Computed values

* CaAl₂C₂ (P3̄m1, trigonal), under 2 GPa: PET-OMat-S+D3(BJ) (machine-learned potential) volume 13 Å³/atom
* PtPd₃Mn₄ (I4/mmm, tetragonal), uniaxial strain ∥ [100]: -3.6%: r²SCAN volume 15 Å³/atom
* Li₃BN₂ (P4₂/mnm, tetragonal), under 15 GPa: PET-OMat-S (machine-learned potential) volume 8 Å³/atom; vs experiment: Li3BN2 (P42/mnm) at ambient pressure: volume = 9.45 Å³/atom (diffraction)
* In₄PSb₃ (R3m, rhombohedral), under biaxial strain of -4.5% in the (0001) plane: r²SCAN volume 31 Å³/atom
* NaScPb₂O₆ (R3, rhombohedral): LDA volume 13 Å³/atom
* CsNa₂InCl₆ (R3, rhombohedral): PET-OMAD-S (machine-learned potential) volume 28 Å³/atom
* K₂HgPbO₄ (P2/m, monoclinic): GGA-PBEsol volume 16 Å³/atom
* Sn₅SSe₂Te₂ (R3m, rhombohedral): r²SCAN volume 29 Å³/atom